Simulation summary

| Crystal | Space group | System | Method | Remark | Result | measured |
|---|---|---|---|---|---|---|
| ZnP3O9 | Cc, monoclinic | - | r2SCAN | - | root-mean-square displacement of Zn along one axis at 298 K 0.099 Å; root-mean-square displacement of P along one axis at 298 K 0.091 Å; root-mean-square displacement of O along one axis at 298 K 0.121 Å | - |
| Ag2MgSiTe4 | I-42m, tetragonal | - | HSE06 with spin–orbit coupling | - | thermoelectric power of the undoped crystal at 600 K with density-of-states scattering -879 μV/K; thermoelectric power of the undoped crystal at 900 K with density-of-states scattering -543 μV/K | - |
| Tl2PbZrS4 | C2/c | - | r2SCAN+rVV10 | - | mean atomic volume 25.4 Å^3/atom | volume 25.31 Å³/atom (296 K, diffraction) |
| Ca3(AsO4)2 | R-3m, rhombohedral | p-type conduction | r2SCAN with spin–orbit coupling | - | Seebeck coefficient α for a doping density of 1e+18/cm³ at 300 K 735 μV/K; Seebeck coefficient α for a doping density of 1e+19/cm³ at 300 K 537 μV/K; Seebeck coefficient α for a doping density of 1e+20/cm³ at 300 K 341 μV/K; Seebeck coefficient α for a doping density of 1e+21/cm³ at 300 K 160 μV/K | - |
| PrBi2O4I | P4/mmm, tetragonal | - | r2SCAN | 4f levels left out | formation energy relative to the convex hull 0.0 meV per atom; density ρ 8.00 g/cm^3; formation enthalpy with spin-orbit coupling -1.922 eV atom⁻¹ | - |
| CuMnTe4O10 | P42/nbc, tetragonal | - | r2SCAN+U | - | u_rms of Cu along c at 298 K 0.071 Å; root mean square atomic displacement (Cu, ⊥ c, 298 K) 0.112 Å; u_rms of Mn along c at 298 K 0.078 Å; root mean square atomic displacement (Mn, ⊥ c, 298 K) 0.104 Å; u_rms of Te along c at 298 K 0.079 Å; root mean square atomic displacement (Te, ⊥ c, 298 K) 0.094 Å | - |
| Sr2MnHfS5 | Cmc21, orthorhombic | - | r2SCAN | - | Sr-projected mean phonon frequency 110 cm⁻¹; Mn-projected mean phonon frequency 165 cm⁻¹; Hf-projected mean phonon frequency 103 cm⁻¹; S-projected mean phonon frequency 232 cm⁻¹ | - |
| ZnSnSbP | Cc, monoclinic | - | r2SCAN with spin–orbit coupling | The undoped crystal's own electrons and holes change the coefficient by 10 μV/K or more up to 10¹⁸ per cm³ at 600 K and up to 10¹⁹ at 900 K, and the second set's often at heavier doping and lower temperature too. Those values hang on the gap, and on giving electrons and holes the same relaxation time. r2SCAN usually makes a gap too narrow. HSE06 gives these bands a gap of 0.91 eV | thermoelectric power of the undoped crystal at 300 K with density-of-states scattering -736 μV/K; thermoelectric power of the undoped crystal at 600 K with density-of-states scattering -313 μV/K; thermoelectric power of the undoped crystal at 900 K with density-of-states scattering -171 μV/K | - |